Simulation summary

B1WC predicts that Hg substituting for Zn in chalcopyrite ZnSiAs2 [I-42d] (1 in 16) has a theoretical largest energy gap near the Fermi level of 1.825 eV and a theoretical ε(lowest unoccupied) − ε(highest occupied) of 1.825 eV. Measurements on undoped ZnSiAs2 (I-42d) find a band gap of 1.74 eV (experimental pseudodirect gap quoted from Landolt-Börnstein).
HSE gives iron substituting for cobalt (site 2 of 2) in Co3Se4O10Cl2 [C2/m, No. 12] (1/6 substitution) (remark: doubtful) a theoretical largest energy gap near the Fermi level of 2.963 eV.
vdW-DF-cx predicts that sulfur substituting for bromine (next to 6 K) in CsK2Br3 [P-3m1, No. 164] (1/12 substitution) has a theoretical largest energy gap near the Fermi level of 3.296 eV and a theoretical ε(lowest unoccupied) − ε(highest occupied) of 0.233 eV.
DD-RSH-CAM gives silicon substituting for nitrogen in CsC2N2I3 [Pmmn, No. 59] (1/8 substitution) (remark: doubtful) a theoretical largest energy gap near the Fermi level of 2.531 eV.
r²SCAN predicts that In substituting for Si in Ag2FeSiS4 [Pc] (1 in 4) has a theoretical largest energy gap near the Fermi level of 0.489 eV and a theoretical ε(lowest unoccupied) − ε(highest occupied) of 0.000 eV.
HSE predicts that a neutral rubidium vacancy defect in Rb2MnSe2 [Ibam, No. 72] (30-atom supercell) (remark: not the ground state) has a theoretical largest energy gap near the Fermi level of 2.271 eV, a theoretical ε(lowest unoccupied) − ε(highest occupied) of 0.087 eV, a net spin magnetisation per cell of 29 Bohr magnetons and a maximum site-projected spin moment of 4.464 Bohr magnetons.
r²SCAN gives a neutral native fluorine interstitial in SrTiF5 [C2/c, No. 15] (28-atom supercell) a theoretical largest energy gap near the Fermi level of 4.543 eV and a theoretical ε(lowest unoccupied) − ε(highest occupied) of 0.000 eV.
TM gives ordered In0.2Ga0.8N [Imm2, No. 44] a theoretical largest energy gap near the Fermi level of 0.992 eV and a theoretical ε(lowest unoccupied) − ε(highest occupied) of 0.992 eV. As measured, In0.2Ga0.8N (alloy, P63mc) has a band gap of 2.58 eV (film, 51 nm, band-edge photoluminescence peak).
DD-RSH-CAM predicts that bismuth substituting for barium (site 3 of 3) in γ-Ba4Ta2O9 [P63/m, No. 176] (1/8 substitution) (remark: doubtful) has a theoretical largest energy gap near the Fermi level of 2.584 eV.
PBEsol+D3(BJ) gives a neutral cesium-on-silver antisite defect in Cs2LuAgCl6 [Fm-3m, No. 225] (40-atom supercell) a theoretical largest energy gap near the Fermi level of 3.379 eV and a theoretical ε(lowest unoccupied) − ε(highest occupied) of 3.379 eV.
PBEsol0 gives PbHfO3 [R3m] a theoretical largest energy gap near the Fermi level of 4.730 eV and a theoretical ε(lowest unoccupied) − ε(highest occupied) of 4.730 eV. Measurements on PbHfO3 (perovskite, Pbam) find a band gap of 3.4 eV (optical measurement).
HSE gives a neutral phosphorus-on-arsenic antisite defect (next to 2 Al and 2 Ga) in Ga4Al3P4As3 [Cm, No. 8] (42-atom supercell) a theoretical largest energy gap near the Fermi level of 2.134 eV and a theoretical ε(lowest unoccupied) − ε(highest occupied) of 2.134 eV.
DD-RSH-CAM gives sulfur substituting for selenium (next to 3 Be and 1 Mg) in MgBe2Se3 [Cc, No. 9] (2.78% S doping) (remark: doubtful: the cell may not be fully relaxed) a theoretical largest energy gap near the Fermi level of 4.135 eV and a theoretical ε(lowest unoccupied) − ε(highest occupied) of 4.135 eV.
r²SCAN predicts that a neutral fluorine vacancy defect (next to 1 V) in Rb2VF4 [I4/mmm, No. 139] (28-atom supercell) has a theoretical largest energy gap near the Fermi level of 1.277 eV and a theoretical ε(lowest unoccupied) − ε(highest occupied) of 1.277 eV.
HSE gives a neutral Nb vacancy in LuSi2NbO8 [I-4] (48-atom cell) a theoretical largest energy gap near the Fermi level of 1.768 eV, a theoretical ε(lowest unoccupied) − ε(highest occupied) of 0.000 eV, a net spin magnetisation per cell of 5 Bohr magnetons and a maximum site-projected spin moment of 0.491 Bohr magnetons.
r²SCAN gives palladium substituting for mercury in Cu2HgSiS4 [Pmn21, No. 31] (1/4 substitution) a theoretical largest energy gap near the Fermi level of 0.732 eV and a theoretical ε(lowest unoccupied) − ε(highest occupied) of 0.000 eV.